{"compound": "Mn3Cu5", "space_group": "P2/m", "method": "PBEsol+DMFT", "calculated band gap [eV]": 0.00}
{"compound": "Mg4Pt2PdCu", "space_group": "#166", "method": "HISS", "calculated band gap [eV]": 0.00}
{"compound": "Mn2PtPdNi2", "space_group": "#123", "method": "SCAN", "net spin moment [μB per atom]": 1.69}
{"compound": "Sc6ZrSnO2", "space_group": "#8", "method": "r2SCAN meta-GGA", "DOS near EF (about ±0.2 eV) [states/eV per atom]": 0.917, "Hill shear modulus [GPa]": 40.59, "isotropic Young's modulus in the Voigt–Reuss–Hill (VRH) scheme [GPa]": 105.7, "Poisson's ratio (Hill)": 0.302, "polycrystalline longitudinal elastic wave velocity vl [km/s]": 5.606, "polycrystalline shear wave velocity [km/s]": 2.985}
{"compound": "W4TeS7", "space_group": "#160", "method": "r²SCAN+rVV10", "effective mass of electrons [mₑ]": 0.57}
{"compound": "Ga2SSeTe", "space_group": "#8", "method": "HSE06 hybrid DFT", "calculated band gap [eV]": 1.56}
{"compound": "CdMn3Se2Te2", "space_group": "R3m", "system": "on the lattice of CdZn3Se2Te2", "method": "DFT (PBEsol)", "DOS near EF (about ±0.2 eV) [states/eV per atom]": 0.453, "spin polarisation near the Fermi level [%]": -39.73, "largest single-site spin moment (m_max) [μB]": 4.258}
{"compound": "MoSn3S6Se2", "space_group": "#12", "method": "MACE-MPA-0 (machine-learned potential)", "formation enthalpy [eV per atom]": -0.38}
{"compound": "FePd2PtNi4", "space_group": "#10", "method": "DFT (PBEsol)", "remark": "doubtful: it relaxed to a cell whose proportions differ from the given one's by over 8%", "formation enthalpy [eV per atom]": -0.03}
{"compound": "LaCu2BiO2S2", "space_group": "#35", "method": "DFT (PBEsol)", "calculated band gap [eV]": 1.30}
{"compound": "VNi5", "space_group": "#65", "method": "SevenNet-0 (machine-learned potential)", "B0 [GPa]": 194}
{"compound": "Rb2LiAsF6", "space_group": "Fm-3m", "method": "PET-OMat-S+D3(BJ) (machine-learned potential)", "volume per atom [A^3/atom]": 14.9}
{"compound": "eta-Cu2In", "method": "MACE-MPA-0 (machine-learned potential)", "volume per atom [A^3/atom]": 15.5}
{"compound": "SrBi2PbO6", "space_group": "R3", "system": "on the lattice of SrBi2TiO6", "method": "HSE06 hybrid DFT", "energy at which optical absorption first reaches 10 per micrometre [eV]": 3.222, "reflectance at 589 nm [%]": 17.07, "index of refraction n for 589 nm light": 2.408, "optical constant k at λ = 589 nm": 0.000, "index of refraction n for 193 nm light": 2.580, "optical constant k at λ = 193 nm": 1.239}
{"compound": "Hf5S2Se4Te4", "space_group": "#156", "method": "HSE06+D3(BJ)", "DOS near EF (about ±0.4 eV) [states/eV per atom]": 0.135}
{"compound": "C10H4F2O2S", "space_group": "#62", "system": "at 6 GPa", "experimental value": "C10H4F2O2S (Pnma) at ambient pressure: volume 11.22 Å³/atom (120 K, diffraction)", "method": "r²SCAN+rVV10", "volume per atom [A^3/atom]": 8.9}